DFT results

RuW2NbO8 [Cmmm], external pressure of 12 GPa by PET-MAD-S 1.6 (machine-learned potential) → average volume per atom 10.7 Å³ per atom
ordered Sn0.125Si0.875 [P2_1/m], +0.8% strain applied along the [001] axis by MACE-MPA-0 (machine-learned potential) → average volume per atom 22.1 Å³ per atom
cristobalite-like boron orthophosphate, -1% strain applied along the [110] axis by MACE-MPA-0 (machine-learned potential) → average volume per atom 11.0 Å³ per atom; vs experiment: unstrained BPO4 (I-4): volume = 10.38 Å³/atom (diffraction)
Ba2ZrTiO6 [P4/mmm], -1% strain applied along the [001] axis by r2SCAN meta-GGA → lattice parameter a 5.798 angstrom, unit-cell edge length c 4.086 angstrom, ρ_calc 6.163 g/cc, average distance from each atom to its closest neighbor 2.184 angstrom, minimum distance from Ba to its nearest neighbors 2.895 angstrom, maximum first-shell bond length around barium 2.899 angstrom
Sr2RuNbO6 [I4/m], -3% strain applied along the [110] axis by DFT (PBEsol) → unit-cell edge length c 8.027 angstrom, ρ_calc 6.361 g/cc, average distance from each atom to its closest neighbor 2.088 angstrom, minimum distance from Sr to its nearest neighbors 2.591 angstrom, maximum first-shell bond length around strontium 3.043 angstrom, average lateral strain 0.649 %
W4SSe6Te [Cm], -2.25% (100) biaxial strain by rev-vdW-DF2 → average volume per atom 20.2 Å³ per atom
Sr2BiTaO6 [P4/mmm], external pressure of 12 GPa by DFT (PBE) → relative change in volume ΔV/V0 -7.899 %
Nb4CN3 [R-3m], +1.5% shear deformation between [0001] and [1-100] by PET-OMAD-S (machine-learned potential) → energy relative to the unstrained structure 1.450 meV atom⁻¹, shear stress component 2.793 GPa